Simulation summary

Compound, Space group, Case, Method, Remark, Result, measured
Ga2NP, No. 115, "point defect C(N), on 1 of 8 sublattice sites", PBE, -, computed energy separation between the highest filled and lowest empty states 0.000 eV, -
CoF2 (cobalt(II) fluoride), No. 136, "neutral point defect Vac(Co), 24-atom supercell", PBEsol, -, average outward displacement of the defect's nearest neighbors 0.186 Å; maximum host-atom displacement 0.243 Å, -
CeAuSn, No. 186, -, PBE, -, largest atomic spin magnetic moment 0.916 Bohr magnetons, -
Ga2CO, No. 156, -, SevenNet-l3i5 (machine-learned potential), without LO-TO splitting, top zone-centre optical mode 642 cm⁻¹, -
LiLa2TaO6, No. 14, "(010)-oriented surface, t_film = 11.5 Å", PBE, -, E_vac − E_CBM 2.05 eV, -
Ge5SiAsP5, No. 8, "freestanding sheet, N = 2 layers", HSE06@PBE, doubtful, ionization energy 5.30 eV, -
ordered MgIn2Sb0.25As0.75, No. 8, -, WC, -, volume per atom 25.2 Å³ per atom, -
InGaO3, No. 161, -, PBEsol, -, formation energy from the elements -1.79 eV per atom, -
Ge6STe5, No. 1, "point defect Ga(Ge) (site 4 of 6), on 1 of 12 sublattice sites", LDA, -, substitution energy -0.17 eV, -
Al3GaN4, Cm, -, PBE, -, ρ 3.928 g/cm³; mean nearest-neighbour (NN) spacing 1.910 Å; a 11.54 Å; unit-cell parameter b 3.152 Å; c-axis length 5.455 Å; cell angle beta (conventional cell) 118.2 deg, -
ordered Ba0.5Sr0.5O, No. 123, -, PBE, -, ρ 5.368 g/cm³; mean nearest-neighbour (NN) spacing 2.706 Å; mean Ba–neighbor distance (6 nearest neighbors) 2.709 Å; mean Sr–neighbor distance (6 nearest neighbors) 2.709 Å, -
BaSrTi2O6, R3m, "Cl substituting for O (6-fold site), 16.7% Cl", PBE, -, a 6.000 Å; c-axis length 14.51 Å; mean shortest interatomic distance from the doping site 2.427 Å; per-atom volume change ΔV/V0 12.15 %, -
Cs2O (cesium oxide), No. 166, "(11-20)-oriented surface, t_film = 10.7 Å", PBEsol, doubtful: it includes the strain energy of another functional's geometry, surface formation energy 0.18 J m-2, -
GaAl5P6, No. 25, -, PBE, -, static dielectric constant ε0 10.8, -
Sc2Ge2S5, No. 164, -, HSE06, -, computed band gap 1.37 eV, -
ordered In0.2Ga0.8P0.6As0.4, No. 8, "(010)-oriented surface, t_film = 5.9 Å", LDA, doubtful: it includes the strain energy of another functional's geometry, surface formation energy 0.89 J m-2, -
ordered HfSiSe0.5S0.5, No. 99, -, PET-OMAD-S (machine-learned potential), -, elastic stiffness constant C44 83.95 GPa; polycrystalline Poisson's ratio ν (Hill average) 0.242; longitudinal wave speed cL in a polycrystal 5.224 km/s; transverse acoustic velocity vT in polycrystalline form 3.049 km/s; Debye characteristic temperature from elastic data 392.1 K, -
Ga3Al4As7, No. 8, "neutral point defect Vac(As) (site 7 of 7), 42-atom cell, chemical potentials of the pure elements", PBE, -, defect formation energy 3.83 eV, -
ordered Sn0.75Ge0.25Se, No. 8, "freestanding sheet, N = 2 layers", HSE06, -, computed minimum vertical band gap 0.823 eV, -
CoNiAl2, Pmma, "(100) surface, 8.1 Å film", PET-OMat-S (machine-learned potential), -, surface formation energy 1.71 J m-2, -
ordered ScIn0.5Ga0.5O3, No. 146, -, r²SCAN, -, computed band gap 3.96 eV, -
MnP-type platinum silicide, -, "(001)-oriented surface, t_film = 8.9 Å", PBE, -, computed band gap 0.00 eV, "bulk PtSi (B31, Pnma): band gap 0 eV (a metal, no gap)"
MoSSe, -, freestanding sheet, r²SCAN, doubtful, mh* (harmonic average over directions) 0.571 m₀, -
LaSbO4 (lanthanum orthoantimonate), No. 60, "(100)-oriented surface, t_film = 8.1 Å", r2SCAN+D3(BJ), -, ionization energy 6.87 eV, -
fcc silver, -, "(111)-oriented surface, t_film = 14.0 Å", PBE+D3, -, electron work function 4.45 eV, work function 4.46 eV ((111) face)
GaAl4P5, Cm, "neutral P vacancy (site 2 of 5), 30-atom cell", PBE0, doubtful, total magnetic moment per cell 1 Bohr magnetons, -
YThN2, P4/mmm, -, r2SCAN+SOC, -, volume per atom 16.1 Å³ per atom, -
CoCu2, No. 139, -, PET-OMat-S (machine-learned potential), without LO-TO splitting, top zone-centre optical mode 241 cm⁻¹, -
Ge2Si, No. 15, "(001)-oriented surface, hydrogen-terminated film, 9.7 Å thick", PBEsol, -, surface formation energy with respect to the bulk and H2 molecules 0.246 J m-2, -
ordered Ba0.5Ca0.5Hf0.75Ti0.25O3, No. 81, -, LDA, doubtful, effective mass of electrons 0.86 m₀, -
Pd2In3, No. 164, "point defect Sn(In) (11-fold site), on 1 of 18 sublattice sites", PBE, doubtful, N(E) within ~0.4 eV of EF 0.336 states/eV per atom, -
Cs2S3 (dicesium trisulfide), No. 36, -, HSE06@PBE, -, computed band gap 2.40 eV, -